Calculated properties

compound  space group  case  observed  theory  result
GeCrTe3  R-3, no. 148  (0001)-plane biaxial strain: -1%  unstrained GeCrTe3 (trigonal, R-3): density 6.091 g/cm³ (293 K, calculated from X-ray cell); unstrained GeCrTe3 (R-3): a = 6.817, c = 20.532 Å (polycrystal, X-ray diffraction)  PBE+D3(BJ)  lattice constant a 6.752 Å; unit cell dimension c 19.95 Å; mass per unit volume 6.419 g/cm^3; mean NN distance 2.582 Å; shortest Te nearest-neighbour distance 2.593 Å; longest Te–X distance (X = first-shell neighbor) 2.734 Å
omeiite (OsAs2)  Pnnm  +1.5% biaxial strain in the (010) plane  OsAs2 (Pnnm): a = 5.406, b = 6.175, c = 2.994 Å (298 K, diffraction, on the paper's own axes); OsAs2 (omeiite, Pnnm): density 11.2 g/cm³ (298 K, calculated from cell of natural mineral, about 14% Ru on Os site, X-ray cell)  GGA-PBEsol  lattice constant a 5.509 Å; b 6.159 Å; unit cell dimension c 3.055 Å; mass per unit volume 10.89 g/cm^3; mean NN distance 2.446 Å; shortest Os nearest-neighbour distance 2.446 Å